Simulation summary

B2 ZnMn, lattice parameters set to TaMn values | hybrid DFT (HSE06) | net magnetic moment: 2.00 μB per atom
Ca$_3$MgC$_6$ (Pm) | DFT (r2SCAN) | mean electronic relative permittivity: 5.718 | long-wavelength refractive index (mean over directions): 2.391
Rb$_2$ZnGeSe$_4$ (I$\bar{4}$2m) | DD-RSH-CAM | theoretical band gap: 3.42 eV
infinite-layer SrCuO$_2$ (P4/mmm), +1.6% isotropic strain within the (001) plane | DFT-PBEsol | lowest optical phonon at the zone centre (negative if imaginary): 142.8 cm⁻¹
gallium(III) phosphide (GaP) (P4$_2$/mnm) | DFT (r2SCAN) | theoretical band gap: 1.43 eV [experiment: GaP (F-43m): band gap 2.24 eV (p-type)]
VNi2Ag (P4/mmm) | r²SCAN+rVV10 | volume: 12.6 Å³ per atom
Ag$_2$Sc$_2$SSe$_3$ (C2) | DFT-PBEsol | mean electron effective mass: 0.89 electron masses
Mo$_2$PtS$_6$ (C2/m) | rVV10 (remark: without LO-TO splitting) | highest zone-center phonon frequency: 420 cm⁻¹
CsLiMgO$_2$ (C2/m) | DD-r²SCANH | theoretical band gap: 6.46 eV
barium indate (Ba$_2$In$_2$O$_5$) (Ima2), uniaxially strained by +1.2% along [100] | DFT-PBEsol | volume: 16.8 Å³ per atom [experiment: unstrained Ba2In2O5 (Ima2): volume 16.97 Å³/atom (diffraction)]
Ga$_4$As$_2$BiP (I$\bar{4}$) | DFT (r2SCAN) | density: 5.765 g/cm³ | mean distance to the nearest neighbour: 2.455 Å | lattice constant a: 5.777 Å | lattice constant c: 11.54 Å | mean distance from Bi to its 4 nearest neighbours: 2.663 Å | mean distance from P to its 4 nearest neighbours: 2.406 Å
Na2GeTeO6 (R-3) | DFT-PBEsol | hole mass (harmonic mean over directions): 2.449 m_e | shear modulus (Hill average): 85.19 GPa | Young's modulus (Hill average): 215.5 GPa | elastic constant C11: 296.0 GPa | elastic constant C12: 98.77 GPa